First-principles data

## orthorhombic Mn2TlSbTe [Cmcm]
r²SCAN results
site magnetic moment (max.): 4.17 Bohr magnetons
J_s: 0.00 T
E(lowest non-FM order) − E(FM): -339 meV per magnetic atom

## NaLiBe2N2 [P-1]
r2SCAN+rVV10 results
atomic volume: 10 A^3/atom

## rhombohedral cesium bismuth fluoride (CsBiF6) [R-3]
HSE06 results
calculated E_g^dir: 5.69 eV
calculated band gap with SOC: 5.72 eV
theoretical density: 4.61 g/cm³
energy above the convex hull of competing phases: -141 meV/atom

## monoclinic thallium molybdenum telluride (Tl5Mo6Te9) [Pm]
r²SCAN results
heat of formation: -0.3 eV/atom

## orthorhombic BeCO3 [Ama2]
r²SCAN results
r2SCAN-calculated ε_inf: 2.36

## Ba2CuIrO6 [I4/m]
r²SCAN results
atomic volume: 13 A^3/atom

## Ba2Cu3O4Cl2 [I4/mmm]
r²SCAN results
theoretical density: 4.66 g/cm³
atomization energy per atom: 4.48 eV/atom

## TmPd5In4 [R-3m]
PBE results
remark: 4f moments left out
magnetic moment per atom: 0.0 Bohr magnetons per atom

## orthorhombic ScMn2Ga intermetallic [Pmmn]
r²SCAN results
magnetic moment per atom: 0.0 Bohr magnetons per atom

## rhombohedral Ba2AgIO6 [R-3]
HSEsol results
calculated band gap: 2.3 eV

## tetragonal cesium gold fluoride (CsAuF4) [I4/mcm]
HSE06 results
calculated band gap: 4.8 eV

## Mn4Ni3Sb4 [P-43m]
r²SCAN results
magnetic moment per atom: 1.5 Bohr magnetons per atom

## orthorhombic ytterbium aluminum oxide (YbAlO3) [Pnma]
HSE06 results
atomic volume: 10 A^3/atom

## tetragonal lithium barium niobium sulfide (LiBaNbS4) [I-4]
PBE results
heat of formation: -1.4 eV/atom

## orthorhombic sodium nickel oxide (Na2NiO2) [Cmc21]
r2SCAN+rVV10 results
atomic volume: 11 A^3/atom
expt.: volume 11.84 Å³/atom (diffraction)

## monoclinic BiMnS2Br [C2/m]
r2SCAN+rVV10 results
heat of formation: -0.8 eV/atom

## Na2ZnAc2S5 [P3m1]
HSE06 results
calculated band gap: 2.9 eV

## cubic copper tungsten oxide (Cu2WO4) [Fd-3m]
PBE results
theoretical density: 1.10 g/cm³
energy above the convex hull of competing phases: 79 meV/atom
atomization energy per atom: 5.32 eV/atom

## tetragonal iron chromium sulfide (Fe3Cr8S16) [I-42d]
r²SCAN results
calculated band gap: 0.2 eV

## PbOsO3 [Fd-3m]
r²SCAN results
atomic volume: 14 A^3/atom

## triclinic barium manganese fluoride (BaMn2F8) [P-1]
r2SCAN+rVV10 results
remark: the magnetic order is undecided
magnetic moment per atom: 0.7 Bohr magnetons per atom

## orthorhombic perovskite SrHfO3 [Pnma]
PBE results
heat of formation: -3.3 eV/atom
expt.: formation enthalpy -1784 kJ/mol (298 K, Kubaschewski's thermochemical tables)

## tetragonal Mn4Rh intermetallic [I4/m]
PBE results
site magnetic moment (max.): 2.38 Bohr magnetons
J_s: 0.00 T
magnitude of the spin polarization at the Fermi level: 0.0 %
E(lowest non-FM order) − E(FM): -180 meV per magnetic atom

## monoclinic AlBN2 [P21/c]
r²SCAN results
magnetic moment per atom: 0.0 Bohr magnetons per atom